compound; space group; system; functional; remark; result; measured
ordered Hf0.5Zr0.5Cl4; No. 2; 2/2 superlattice; PBE+D3(BJ); doubtful; directionally averaged hole effective mass (harmonic mean) 1.950 m0; -
BSb; -; 2D slab, 2L, θ = 180°, Sb atop Sb; rev-vdW-DF2; doubtful; interlayer binding energy of the bilayer 0.256 J/m2; -
InGaSSe; -; sheet, two layers, turned 180°, Se over a hollow; PBEsol+D3; -; electron affinity (EA) 4.56 eV; -
InSe; -; sheet; HSE06; -; calculated energy band gap 2.46 eV; -
cubic perovskite CsPbBr3; -; -; r2SCAN; -; electron band mass 0.23 m0; -
ordered Mo0.5W0.5B2; No. 164; 4/4 superlattice; PBE; -; near-Fermi-level density of states (DOS, window half-width ≈ 0.4 eV) 0.289 states/eV per atom; -
Mn2Fe2Pt2CoNi; Pc; 2 + 2 superlattice; LDA; -; magnetic moment 1.66 μB per atom; -
ordered Ti0.5Zr0.5N; No. 12; -; PBEsol; -; near-Fermi-level density of states (DOS, window half-width ≈ 0.4 eV) 0.407 states/eV per atom; -
VSSe; -; 2D slab, 2L, θ = 180°, Se atop Se; PBE+D3(BJ); -; "a-axis lattice constant 3.222 Å; mean nearest-neighbour (NN) spacing 2.386 Å; thickness d from the bottommost to the topmost atom 8.973 Å; centre-to-centre interlayer spacing 5.909 Å"; -
CdZnSeS; No. 25; 1/1 superlattice; HSE06@PBE; -; calculated energy band gap 1.77 eV; Cd0.5Zn0.5S0.5Se0.5 (wurtzite, P63mc): band gap = 2.45 eV (film, 300 K, optical transmission)
Mg2Cu2SnSb; P-4m2; 1 + 1 superlattice; r2SCAN; -; calculated energy band gap 0.00 eV; -
ScInO3 (scandium indium oxide); No. 164; 2/2 superlattice; PBEsol; -; ΔHf -2.52 eV per atom; -
K2SeBr3Cl3; R3m; 1 + 1 superlattice; HSE06@PBE; -; calculated energy band gap 2.79 eV; -
intermetallic NiPd; No. 129; 2/2 superlattice; MACE-MPA-0 (machine-learned potential); -; atomic volume 13.3 Å^3/atom; -
BiSbSeTe2; -; 2D slab, two monolayers stacked with a 180° twist, tellurium above selenium; r2SCAN+D3(BJ); -; "a-axis lattice constant 4.236 Å; mean nearest-neighbour (NN) spacing 3.010 Å; thickness d from the bottommost to the topmost atom 17.47 Å; centre-to-centre interlayer spacing 10.32 Å"; -
MoWSe3Te; P3m1; 2 + 2 superlattice; SCAN; -; calculated energy band gap 0.75 eV; -